DFT-r2SCAN predicts that tetragonal SrTaNO$_{2}$ [P4mm, no. 99] has a formation energy per atom of -2.7 eV/atom.
DFT (LDA) predicts that cubic TaNb [Fd$\bar{3}$m, no. 227] has a formation energy per atom of 0.0 eV/atom.
PET-OMat-S (machine-learned potential) gives cubic Ni$_{2}$SiO$_{4}$ [Fd$\bar{3}$m, no. 227] (+3% biaxial strain in the (111) plane, other dimensions held) a lowest zone-center optical phonon frequency (negative if imaginary) of 135.5 cm⁻¹.
PET-MAD-S 1.6 (machine-learned potential) predicts that Pd4Si [Cmmm] has a B$_{0}$ of 154 GPa. Experiment gives Pd4Si (amorphous) a bulk modulus of 180 GPa.
DFT-PBEsol gives CuAlTe2 [R3m] an elastic tensor component C$_{33}$ of 98.10 GPa, an elastic tensor component C$_{44}$ of 19.08 GPa, a Poisson's ratio (Voigt–Reuss–Hill average) of 0.335, a polycrystalline longitudinal elastic wave velocity v$_{l}$ of 3.950 km/s, an isotropic aggregate V$_{S}$ of 1.969 km/s and a θ$_{D}$^el of 219.5 K. Experimentally, CuAlTe2 (chalcopyrite, I-42d) has a Debye temperature of 303 K.
DFT-PBEsol predicts that rhombohedral HgGa$_{4}$As$_{4}$Se [R3m, no. 160] (remark: without LO-TO splitting) has a highest Γ-point phonon frequency of 267 cm⁻¹.
DFT-r2SCAN gives tetragonal Ga$_{3}$Al$_{2}$N$_{2}$P$_{3}$ [I$\bar{4}$m2, no. 119] a formation energy per atom of -0.6 eV/atom.
DFT-HSE06 predicts that tetragonal SrMg$_{2}$As$_{2}$ [I4/mmm, no. 139] has a formation energy per atom of -1.0 eV/atom.
rev-vdW-DF2 predicts that orthorhombic CaAg$_{3}$Ga$_{2}$ [Cmmm, no. 65] has a D(E) averaged from about 0.2 eV below to about 0.2 eV above E$_{F}$ of 0.349 states/eV per atom.
DFT-PBEsol gives tetragonal CdGa$_{2}$PbAs$_{4}$ [I$\bar{4}$2m, no. 121] a lowest zone-center optical phonon frequency (negative if imaginary) of 49.01 cm⁻¹.
PET-OMat-S (machine-learned potential) gives hexagonal YRuGa [P$\bar{6}$2m, no. 189] a lowest zone-center optical phonon frequency (negative if imaginary) of 61.12 cm⁻¹.
evGW@r2SCAN predicts that monoclinic Sr$_{2}$Hf$_{3}$O$_{8}$ [C2/m, no. 12] (at 4.5 GPa) has a theoretical direct gap E$_{g}$,dir of 7.361 eV.
HSEsol gives trigonal CdZn$_{5}$S$_{5}$Se [P3m1, no. 156] a theoretical direct gap E$_{g}$,dir of 2.327 eV and a hole effective mass (harmonic mean over directions) of 0.459 m_e.
DSH predicts that monoclinic Sb$_{2}$Ge$_{2}$O$_{7}$ [C2/m, no. 12] (at 12 GPa) has a theoretical electronic band gap of 3.2 eV.
DFT-HSE06 gives orthorhombic MgHg$_{4}$STe$_{4}$ [Imm2, no. 44] a volume of 33 Å³ per atom.
DFT-HSE06 predicts that trigonal InAuNiSn [P3m1, no. 156] has a B$_{0}$ of 101 GPa.
r2SCAN+D3(BJ) gives tetragonal Ba$_{4}$Se$_{3}$Te [I4/mmm, no. 139] (+1% uniaxial strain along [110]) a lowest zone-center optical phonon frequency (negative if imaginary) of 48.02 cm⁻¹, an ε$_{∞}$ (isotropic average) of 4.943 and a long-wavelength refractive index n$_{∞}$ averaged over polarisation directions of 2.223.
PET-OMat-S (machine-learned potential) gives WNi3In2 [P4/mmm] a volume of 15 Å³ per atom.
DFT-HSE06 predicts that rhombohedral PtSe [R3m, no. 160] has a lowest zone-center optical phonon frequency (negative if imaginary) of 80.91 cm⁻¹.
DFT-HSE06 predicts that hexagonal Mo$_{4}$C$_{2}$SiGe [P$\bar{6}$m2, no. 187] (remark: without LO-TO splitting) has a highest Γ-point phonon frequency of 618 cm⁻¹.
rMS-RPBEl gives tetragonal Ga$_{2}$Se$_{3}$ [I4$_{1}$md, no. 109] a volume of 30 Å³ per atom. Experiment gives Ga2Se3 (Cc) a volume of 24.56 Å³/atom (diffraction).
MACE-MPA-0 (machine-learned potential) gives ceria (CeO$_{2}$) a volume of 14 Å³ per atom. Measurements on CeO2 (Fm-3m) find a volume of 13.20 Å³/atom (diffraction).
SevenNet-l3i5 (machine-learned potential) gives SrAuGa3 [I4mm] an elastic tensor component C$_{44}$ of 14.53 GPa, a Poisson's ratio (Voigt–Reuss–Hill average) of 0.389, a polycrystalline longitudinal elastic wave velocity v$_{l}$ of 3.163 km/s, an isotropic aggregate V$_{S}$ of 1.347 km/s and a θ$_{D}$^el of 162.0 K.
PET-OMAD-S (machine-learned potential) predicts that tetragonal TaNb$_{2}$Al [P4/mmm, no. 123] has a G$_{H}$ of 51.71 GPa, a VRH-averaged elastic modulus E of 139.0 GPa, an elastic tensor component C$_{11}$ of 191.8 GPa, an elastic tensor component C$_{12}$ of 150.4 GPa, an elastic tensor component C$_{13}$ of 107.7 GPa and an elastic tensor component C$_{33}$ of 223.5 GPa.